When the (010) surface of ZrPdIn2 (Cmcm) (10.4 Å film) is calculated with DFT-PBEsol, the calculated Eg is 0.0 eV. When the (111) face of I6 Rb2 Ru1 (Fm-3m, #225) (12.7 Å film) is calculated with HISS, the calculated Eg is 1.7 eV. We ran hybrid DFT (HSE06) on a (100) film of Y2GaSi2 (about 8 Å thick (on the ordered crystal's own axes)) and found that its calculated Eg is 0.0 eV. We ran hybrid DFT (HSE06) on Ag2 Se3 Si1 (Cm, #8) and found that its calculated Eg is 0.6 eV. When the (010) face of Ca1 Cu1 La1 Ni1 (Amm2, #38) (7.9 Å film) is calculated with DFT (r2SCAN), the calculated Eg is 0.0 eV. When the (001) surface of Ba2PN3 (P-1) (12.5 Å film) is calculated with hybrid DFT (HSE06), the calculated Eg is 2.8 eV. When the (110) face of Al3 Ru5 Ti2 (P2/m, #10) (8.3 Å film) is calculated with hybrid DFT (HSE06), the calculated Eg is 0.0 eV. We ran DFT-PBEsol on the (11-20) surface of KLaS2 (R-3m) (6.4 Å film) and found that its calculated Eg is 1.9 eV. As measured, KLaS2 (R-3m) has an optical gap of 3.82 eV (at room temperature, from the photoluminescence excitation spectrum, on a lightly Eu-doped single crystal). When the (100) surface of Na5HCl4 (I4/mmm) (7.8 Å film) is calculated with TASK (remark: doubtful: the result may have an error that comes from the set-up or the analysis), the calculated Eg is 5.3 eV. We ran hybrid DFT (HSE06) on the (11-20) face of layered hexagonal MgMoN₂ (7.2 Å film) and found that its calculated Eg is 0.8 eV. When the (001) face of Ge4 Ir2 Ni1 (C2/m, #12) (11.1 Å film) is calculated with DFT (r2SCAN), the calculated Eg is 0.0 eV. When the (110) face of Fe1 Ni4 Pd1 (C2/m, #12) (12.8 Å film) is calculated with OFR2, the calculated Eg is 0.0 eV. When the (100) surface of TiCu8 (I4/mmm) (7.7 Å film) is calculated with HSEsol, the calculated Eg is 0.0 eV. When the (110) surface of MoGeSi (P4/mmm) (4.6 Å film) is calculated with hybrid DFT (HSE06), the calculated Eg is 0.0 eV. We ran hybrid DFT (HSE06) on the (11-20) face of Al1 C1 Cr1 Zr1 (P-6m2, #187) (6.1 Å film) and found that its calculated Eg is 0.0 eV. We ran DFT (LDA) on Ca1 Ni2 Sb2 Zr1 (R3m, #160) and found that its calculated Eg is 0.2 eV. When La2FeRhGe4 (Pm) is calculated with SCAN+rVV10, the calculated Eg is 0.0 eV. When Mo1 Si4 Ti1 (C2/m, #12) is calculated with PBEsol+DMFT, the calculated Eg is 0.0 eV. When the (001) face of Gd1 S2 (P2₁/c, #14) (15.5 Å film) is calculated with hybrid DFT (HSE06), the calculated Eg is 1.6 eV. When Co1 Na3 O2 (P4₂/mnm, #136) is calculated with DFT (LDA), the calculated Eg is 0.6 eV. We ran hybrid DFT (HSE06) on the (100) surface of LiO3 (Imm2) (6.8 Å film) and found that its calculated Eg is 0.0 eV. When Na2CdSiSe4 (I-42m) is calculated with AM05, the calculated Eg is 1.8 eV. We ran DFT (r2SCAN) on the (11-20) face of Al2 As3 Ga3 N2 (R3m, #160) (5.5 Å film) and found that its calculated Eg is 0.9 eV. When the (100) face of Ge2 Mn2 Yb1 (I4/mmm, #139) (3.9 Å film) is calculated with hybrid DFT (HSE06), the calculated Eg is 0.0 eV.